Computed values

| Crystal | Symmetry | System | Theory | Remark | Result | lab value |
|---|---|---|---|---|---|---|
| B2 LiAg | - | uniaxial [110] strain of -1% | PET-OMat-S (machine-learned potential) | - | volume 16 Å³/atom | unstrained LiAg (Pm-3m): volume = 15.90 Å³/atom (diffraction) |
| Ca$_3$Ni$_2$O$_5$ | Cm, no. 8 | - | PBE+U | - | energy of formation -2.3 eV/atom | - |
| Mo$_4$STe$_7$ | P3m1, no. 156 | under biaxial strain of -2.4% in the (0001) plane | rev-vdW-DF2 | doubtful | energy relative to the unstrained cell 14.69 meV/atom | - |
| hexagonal close-packed Os | - | uniaxial [11$\bar{2}$0] strain of +1% | GGA-PBEsol | - | lattice constant c 4.302 Å; density 22.59 g/cm³; mean distance to the nearest neighbour 2.667 Å; shortest distance from Os to its first shell of neighbours 2.667 Å; longest distance from Os to its first shell of neighbours 2.757 Å; mean transverse strain -0.236 % | unstrained Os (cph, P63/mmc): density = 22.61 g/cm³ (293 K); unstrained Os (hcp, P63/mmc): a = 2.74, c = 4.32 Å (298 K) |
| LiAuAgAl | F$\bar{4}$3m, no. 216 | - | PET-OMat-S (machine-learned potential) | - | energy of formation -0.3 eV/atom | - |
| PbSnCTe | R3m | +3% uniaxial strain along [11-20] | rev-vdW-DF2 | - | density of states within about 0.2 eV of the Fermi level 0.311 states/eV per atom; mean Fermi velocity 8.976 10⁵ m/s; uniaxial stress, positive in tension 1.337 GPa | - |
| GeSi2O6 | C2 | +0.5% biaxial strain in the (001) plane | rigid-ion Morse (force field) | - | volume 14 Å³/atom | - |
| WNb | Pm$\bar{3}$m, no. 221 | P = 16 GPa | PET-MAD-S 1.6 (machine-learned potential) | - | volume 16 Å³/atom | - |
| ZrMoS$_4$ | - | 2D sheet | GGA-PBE | - | lattice constant a 3.350 Å; lattice constant b 5.930 Å; mean distance to the nearest neighbour 2.461 Å; height between the outermost atoms 3.188 Å; shortest distance from S to its first shell of neighbours 2.435 Å; longest distance from S to its first shell of neighbours 2.623 Å | - |
| TaNb$_2$VO$_{10}$ | Pm, no. 6 | uniaxial [010] strain of +1% | GGA-PBEsol | - | mean electron mass 1.82 m_e | - |
| YScAlN$_3$ | Imm2, no. 44 | - | r²SCAN | doubtful | mean electron mass 0.32 m_e | - |
| Li3Co2NiO6 | C2/m | - | PET-OMat-S (machine-learned potential) | - | volume 8 Å³/atom | - |
| SnSi$_3$ | Fmm2, no. 42 | uniaxial [001] strain of +2% | GFN1-xTB (tight binding) | - | energy relative to the unstrained cell 2.153 meV/atom; uniaxial stress, positive in tension 1.353 GPa | - |
| Ta2NbN3 | R32 | - | SevenNet-l3i5 (machine-learned potential) | without LO-TO splitting | top optical phonon 568 cm-1 | - |
| LaTi$_3$Si$_4$ | Pm, no. 6 | under biaxial strain of -2.4% in the (010) plane | r²SCAN | - | volume 17 Å³/atom | - |
| Sb$_2$S$_3$ | - | 2D sheet | PBE+SOC | - | ionization energy 5.9 eV | - |